Simulation summary

## cubic lithium bismuthide, -2.25% [111] uniaxial strain
revPBE results
lowest optical phonon at the zone centre (negative if imaginary): 150.4 cm⁻¹

## Y$_{2}$Sc$_{3}$N$_{5}$ (C2/m, No. 12)
MACE-MPA-0 (machine-learned potential) results
formation energy: -1.8 eV/atom

## BaSrHf2O6 (Amm2, no. 38)
LDA results
computed smallest direct gap: 3.772 eV

## Ir (iridium)
LAK results
volume: 15 Å³/atom
measured: volume = 14.15 Å³/atom (diffraction)

## BP, sheet
MACE-MPA-0+D3(BJ) (machine-learned potential) results
mean in-plane Young's modulus of the sheet: 104.0 N/m

## CsCl-type CeMg
SCAN results
mean Fermi velocity: 1.084 10⁵ m/s
largest spin moment on one atom: 0.919 μB
measured: ordered moment = 1.85 μB (CsCl type, for Ce, 4.2 K)

## BiSbTe$_{3}$ (C2/m, No. 12), C2/m ordering, 56% unlike pairs
PBE+D3(BJ) results
formation energy: -0.2 eV/atom

## HfNbTi$_{2}$O$_{8}$ (P2, No. 3)
PBEsol results
formation energy: -3.1 eV/atom

## CsAuTe (Pmma, No. 51)
HSE06@PBE results
computed band gap: 1.7 eV

## La$_{4}$N$_{2}$Se$_{3}$ (Pnnm, No. 58)
PBE results
electron effective mass: 1.06 m_e

## MoAg (Cmmm), -1.2% biaxial strain in the (010) plane
PBEsol results
lattice constant a: 3.652 Å
lattice constant b: 3.826 Å
lattice constant c: 4.460 Å
density: 10.86 g/cm³
mean distance to the nearest neighbour: 2.645 Å
shortest distance from Ag to its first shell of neighbours: 2.645 Å

## CoPd (P$\bar{6}$m2, No. 187)
PET-OMat-S (machine-learned potential) results
volume: 13 Å³/atom

## CoRhAl2 (P4/mmm)
PBE results
density of states within about 0.2 eV of the Fermi level: 0.349 states/eV per atom
mean Fermi velocity: 3.851 10⁵ m/s

## Tl2Ga2S3Te, sheet
PBEsol results
remark: doubtful
ionization potential: 5.2 eV

## InAlB2N4 (P3m1)
PBE+D3(BJ) results
computed band gap: 0.0 eV

## CaPd$_{2}$As$_{2}$ (I4/mmm, No. 139), (001) in-plane biaxial strain of +2%
PBEsol results
density of states within about 0.2 eV of the Fermi level: 0.365 states/eV per atom
energy relative to the unstrained cell: 4.618 meV/atom
mean in-plane stress, positive in tension: 1.943 GPa